Computed values

crystal & space group & system & measured & functional & volume [Å³ per atom] \\
\hline
YFeIn5 & P4/mmm & - & - & MACE-MPA-0 (machine-learned potential) & 23.0 \\
black orthorhombic PbCsI3 & - & +1.5% biaxial strain in the (001) plane & unstrained PbCsI3 (Pnma): volume = 47.46 Å³/atom (295 K, diffraction) & r2SCAN meta-GGA & 47.5 \\